Within PBEsol, tetragonal HfTiC2 (P4/mmm) (remark: without LO-TO splitting) is found to have a maximum zone-center phonon frequency (no LO-TO splitting) of 660 cm^-1. CsRb (P4/mmm) (-3.6% biaxial strain in the (001) plane) was studied in PBE, where its near-Fermi-level density of states (DOS, window half-width ≈ 0.2 eV) equals 0.998 states/eV per atom and its avg. Fermi velocity v_F equals 4.755 10⁵ m/s. MgSnN2 (R3m) was studied in PBEsol, where its lowest ω_opt(Γ) (< 0 if imaginary) equals 120.0 cm^-1. Within EAM (force field), auricupride (AuCu3) is found to have a Hill shear modulus of 24.35 GPa, an E_Hill of 67.80 GPa, an elastic constant C11 of 116.3 GPa, an elastic constant C12 of 98.70 GPa, an elastic constant C44 of 46.64 GPa and a ν_H of 0.392. Experiment gives it a C11 of 190.7 GPa (fcc, single crystal, ordered), a C12 of 138.3 GPa (fcc, single crystal, ordered) and a C44 of 66.3 GPa (single crystal). Experiment gives AuCu3 (fcc, Fm-3m) a Young's modulus of 114.74 GPa (polycrystal). tetragonal GeBiSbTe4 (I-4m2) was studied in PW91, where its E_f equals -0.02 eV atom⁻¹. Within MACE-MPA-0+D3(BJ) (machine-learned potential), monoclinic Cd2SnZnO4 (Pm) ((001)-plane biaxial strain: -2.4%) is found to have an E_strain of 5.933 meV/atom and an average in-plane stress (σ_xx + σ_yy)/2 (tensile > 0) of -2.580 GPa. Within r2SCAN0, MgSnGe2O4 (I4mm) (at 0.5 GPa) is found to have a computed lowest direct band-gap energy E_dir of 2.950 eV. trigonal PbSiGe2 (P3m1) ((0001)-plane biaxial strain: +3%) was studied in PBEsol, where its lattice constant a equals 4.265 Å, its unit-cell parameter c equals 13.73 Å, its crystallographic density D_x equals 5.841 g cm⁻³, its mean nearest-neighbour distance equals 2.525 Å, its smallest first-neighbour distance of silicon equals 2.407 Å and its first-shell Si bond distance (max.) equals 2.687 Å. Within PBEsol, a two-dimensional structure of Bi2Sb2Te3Se3 (isotropic in-plane strain of +0.8%) is found to have an electron affinity (EA) of 5.04 eV. Within PBE, monoclinic MgZn7O8 (Pm) (under uniaxial strain of -1.5% in the [001] direction) is found to have a directional harmonic mean hole mass ⟨1/m_h*⟩⁻¹ of 0.557 m_0, an E_strain of 1.007 meV/atom and a uniaxial stress (tension positive) of -1.742 GPa. monoclinic SnHfSiO6 (P2) (under uniaxial strain of +2% in the [010] direction) was studied in PBE, where its computed electronic band gap equals 3.47 eV. Within PBE, rhombohedral PbSi4C5 (R3m) is found to have a lattice constant a of 3.219 Å, a unit-cell parameter c of 39.97 Å, a crystallographic density D_x of 5.272 g cm⁻³, a mean nearest-neighbour distance of 1.913 Å, a smallest first-neighbour distance of silicon of 1.836 Å and a first-shell Si bond distance (max.) of 1.958 Å. Within r2SCAN, hexagonal BaSr2Cr6O12 (P-6) is found to have a maximum site-projected spin moment of 2.930 μ_B. monoclinic H2CdTiO4 (Pm) was studied in PBEsol, where its directional harmonic mean hole mass ⟨1/m_h*⟩⁻¹ equals 1.076 m_0. Within PBEsol, rhombohedral YAlO3 (R3m) is found to have a volume per atom of 12.1 Å³ per atom. When YAlO3 (P63/mmc) is measured, the volume is 12.34 Å³/atom (diffraction). tetragonal LiCuIn2Se4 (I-4) ((001)-plane biaxial strain: -1.5%) was studied in PET-OMat-S (machine-learned potential), where its E_strain equals 1.745 meV/atom and its average in-plane stress (σ_xx + σ_yy)/2 (tensile > 0) equals -0.727 GPa. Within PBEsol, Cd2ZnS2Se (Imm2) (-3.6% uniaxial strain along [010], other dimensions held) (remark: without LO-TO splitting) is found to have a maximum zone-center phonon frequency (no LO-TO splitting) of 326 cm^-1. L12 Fe3Ni (Pm-3m) (at 3 GPa) was studied in PBEsol, where its net spin moment equals 2.10 μB per atom. rhombohedral SnSiGe2 (R3m) ((0001)-plane biaxial strain: -1%) was studied in PBEsol, where its lattice constant a equals 4.076 Å, its unit-cell parameter c equals 40.67 Å, its crystallographic density D_x equals 4.972 g cm⁻³, its mean nearest-neighbour distance equals 2.468 Å, its smallest first-neighbour distance of silicon equals 2.386 Å and its first-shell Si bond distance (max.) equals 2.466 Å. Sc2Ti2O7 (Fd-3m) (on the lattice of Yb2Ti2O7) was studied in PBEsol (remark: doubtful), where its directional harmonic mean hole mass ⟨1/m_h*⟩⁻¹ equals 1.072 m_0. Within LDA, HfMoN2 (P-3m1) (remark: doubtful) is found to have a near-Fermi-level density of states (DOS, window half-width ≈ 0.2 eV) of 0.284 states/eV per atom and an avg. Fermi velocity v_F of 3.494 10⁵ m/s. Within RPBE, tetragonal K2ClBr (P4/mmm) (at 4.5 gigapascals) is found to have a volume per atom of 30.9 Å³ per atom. rhombohedral InGaZnO4 (R3m) (under uniaxial strain of +0.5% in the [11-20] direction) was studied in PBE, where its unit-cell parameter c equals 26.11 Å, its crystallographic density D_x equals 6.104 g cm⁻³, its mean nearest-neighbour distance equals 2.011 Å, its smallest first-neighbour distance of indium equals 2.215 Å, its first-shell In bond distance (max.) equals 2.226 Å and its average Poisson strain equals -0.171 %. As measured, InGaZnO4 (amorphous) has a density of 5.9 g/cm³ (film, X-ray reflectivity). tetragonal Li3PO4 (I4/mmm) was studied in PBE+rVV10L, where its directional harmonic mean hole mass ⟨1/m_h*⟩⁻¹ equals 1.436 m_0. Within LDA, trigonal Ba3PbTa2O9 (P-3m1) is found to have a volume per atom of 15.3 Å³ per atom. A sheet of GaS (+1.6% uniaxial strain in its plane, at right angles to a shortest lattice vector) was studied in revPBE+D3(BJ), where its electron affinity (EA) equals 3.70 eV. Within CHGNet 0.3.0 (machine-learned potential), CoNi3Si4 (Pm) (-1.5% biaxial strain in the (010) plane) (remark: doubtful: it relaxed to a cell whose proportions differ from the given one's by over 8%) is found to have an E_strain of 1.931 meV/atom and an average in-plane stress (σ_xx + σ_yy)/2 (tensile > 0) of -1.754 GPa. tetragonal Al2AsSb (P-4m2) (same cell size and shape as Ga2AsSb) was studied in MACE-MPA-0 (machine-learned potential) (remark: without LO-TO splitting), where its maximum zone-center phonon frequency (no LO-TO splitting) equals 306 cm^-1. Within GW (G0W0 from PBE), trigonal ScInN2 (P3m1) is found to have a computed lowest direct band-gap energy E_dir of 2.160 eV. monoclinic Cr4ZrVC4 (C2/m) was studied in PBE, where its crystallographic density D_x equals 6.284 g cm⁻³, its mean nearest-neighbour distance equals 1.994 Å, its lattice constant a equals 13.86 Å, its b lattice parameter equals 2.960 Å, its unit-cell parameter c equals 5.150 Å and its β angle of the conventional unit cell equals 95.14 degrees. NaEuTl2 (P4/mmm) was studied in SevenNet-l3i5 (machine-learned potential), where its elastic constant C44 equals 10.06 GPa, its ν_H equals 0.333, its longitudinal wave velocity of the polycrystalline aggregate equals 2.075 km s⁻¹, its polycrystalline shear wave velocity equals 1.038 km s⁻¹ and its elastic Debye temperature θ_D equals 111.7 K. A two-dimensional structure of W2S3Se (same cell size and shape as Ti2S3Se) was studied in PBEsol+SOC (remark: doubtful), where its E_vac − E_VBM equals 5.20 eV.